First-principles data

| Compound | Symmetry | System | Method | Result | measured |
|---|---|---|---|---|---|
| Al₄AuCa₂Pt₅ | Cmmm | +0.75% [001] uniaxial strain | r²SCAN | lowest zone-centre optic mode frequency (negative when imaginary) 16.17 cm-1 | - |
| Br₂CsF₄GeRb | I-4m2 | - | DFT-LDA | highest zone-center phonon frequency of the computed cell 566.6 cm-1; energy relative to the composition-weighted average of Rb₂GeF₄Br₂ and Cs₂GeF₄Br₂ in their I4/mmm forms 4.937 meV/atom | - |
| LaYO2 | R-3m | - | GGA-PBEsol | average volume per atom 20.3 Å3/atom | - |
| HfK₂O₆Te | Fm-3m | +2.4% [001] uniaxial strain | r2SCAN+D3(BJ) | lowest zone-centre optic mode frequency (negative when imaginary) 126.5 cm-1; relative permittivity εr (electronic contribution, averaged over directions) 3.866; n_avg (long-wavelength limit, mean over directions) 1.966; birefringence Δn (ne − no) 0.009 | - |
| CsHO | Cmc2₁ | (001) in-plane biaxial strain of +3% | GGA-PBEsol | computed smallest direct gap 3.727 eV | - |
| kesterite Cu₂MgS₄Sn | - | - | vdW-DF3-opt2 | computed smallest direct gap 0.234 eV | Cu2MgS4Sn (I-4): band gap 1.55 eV (film, optical absorption) |
| GaRh₂Zr | I4/mmm | - | HSE | elastic stiffness coefficient c13 163.4 GPa; elastic stiffness coefficient c33 284.4 GPa; elastic stiffness coefficient c44 92.09 GPa; Poisson's ratio (Voigt–Reuss–Hill average) 0.323; aggregate compressional wave velocity VP 5.582 km s⁻¹; shear sound speed (polycrystalline) 2.854 km s⁻¹ | - |
| GeIn₄Sb₂Se | I-42m | - | PET-MAD-S 1.6+D3(BJ) (machine-learned potential) | elastic stiffness coefficient c44 25.69 GPa; Poisson's ratio (Voigt–Reuss–Hill average) 0.326; aggregate compressional wave velocity VP 3.597 km s⁻¹; shear sound speed (polycrystalline) 1.829 km s⁻¹; ΘD (elastic) 192.9 K | - |
| Ge₂MnRuY | F222 | - | r²SCAN | cell parameter a 5.691 Å; length of lattice vector b 5.692 Å; lattice parameter c 10.74 Å; crystal density 7.450 g cm⁻³; average nearest-neighbour interatomic distance 2.592 Å; mean Ru–neighbor distance (4 nearest neighbors) 2.461 Å | - |
| Hf₂O₈TaY | I-4m2 | - | r²SCAN | lowest zone-centre optic mode frequency (negative when imaginary) -95.88 cm-1; relative permittivity εr (electronic contribution, averaged over directions) 4.461; n_avg (long-wavelength limit, mean over directions) 2.112; birefringence Δn (ne − no) 0.130 | - |
| CsRb2ReO4 | I-4 | +2.4% biaxial strain in the (001) plane, other dimensions held | r²SCAN | average nearest-neighbour interatomic distance 2.250 Å; shortest Re–X distance (X in the first shell) 1.823 Å; maximum distance from Re to its first-shell neighbors 1.823 Å | - |
| Cl₄Cs₂I₂Te | I4/mmm | - | PET-OMat-S (machine-learned potential) | average volume per atom 40.5 Å3/atom | - |